Computed values

Q: What does DFT (LDA) give for Pb2SnSe3 in P-1?
A: The lattice constant a is 4.227 Å, the lattice constant b is 7.329 Å and the lattice constant c is 11.18 Å.

Q: What does DFT-PBE give for S incorporated on the N sublattice (site 3 of 4) in Ga2AlN3 in R3 (S doping level: 8.33%)?
A: The lattice constant a is 5.627 Å, the lattice constant c is 15.97 Å, the mean distance from the doped site to its 4 nearest neighbours is 2.317 Å and the change in volume per atom is 6.771 %.

Q: What does DFT (r2SCAN) give for neutral Te on the Sb site (next to 2 Se and 4 Te) in ordered Sb2Se1.5Te1.5 in P-1 (30-atom supercell, elemental reference states) (remark: doubtful: it includes the strain energy of another functional's geometry)?
A: The formation energy is 1.08 eV.

Task: estimate the PET-OMat-S (machine-learned potential) result for the Hf2TiC3 (001) surface in Immm (14.3 Å thick layer).
Answer: surface energy 3.14 J/m2

Task: estimate the DFT (r2SCAN) result for the Ca2InN (001) surface in Cmcm (5.0 Å thick layer).
Answer: surface energy 0.64 J/m2

Task: estimate the DFT-PBE result for Zn8La4C4AsP3 in I4mm.
Answer: energy of mixing from Zn2LaCP and Zn2LaCAs in the P4mm structure 0.883 meV/atom

Experimentally, the (100) surface of Ga2O3 (C2/m) has an electron affinity of 4 eV (single crystal, (100) face, photoemission spectroscopy).
Task: estimate the DFT (r2SCAN) result for the beta-Ga2O3 (100) surface (6.0 Å thick layer).
Answer: electron affinity 4.50 eV

Q: What does DFT-PBEsol give for the ε-FeSi (001) surface (6.6 Å thick layer) (remark: doubtful)?
A: The mean distance to the nearest neighbour is 2.290 Å, the distance between the film's outermost nuclei is 5.153 Å and the shortest distance between two atoms is 2.277 Å.

Q: What does PBE+D3(BJ) give for Sb on a lattice site in gray selenium (Se) (Sb doping level: 5.56%)?
A: The lattice constant a is 4.070 Å, the lattice constant c is 5.150 Å, the mean distance from the doped site to its 2 nearest neighbours is 2.662 Å and the change in volume per atom is 0.323 %.

Task: estimate the DFT-PBE result for a neutral Cu-site vacancy in CuAl3 in P4/mmm (calculated in a cell of 32 atoms) (remark: doubtful).
Answer: density of states within about 0.4 eV of the Fermi level 0.366 states/eV per atom

Task: estimate the DFT-PBEsol result for Ag3Pd in Pm-3m.
Answer: transverse speed of sound in a polycrystal 1.916 km/s and elastic Debye temperature 254.8 K

Q: What does DFT (r2SCAN) give for Ti incorporated on the Ta sublattice in TaTe4 in C2/c (1/6 substitution) (remark: doubtful: it includes the strain energy of another functional's geometry)?
A: The substitution energy is -1.14 eV.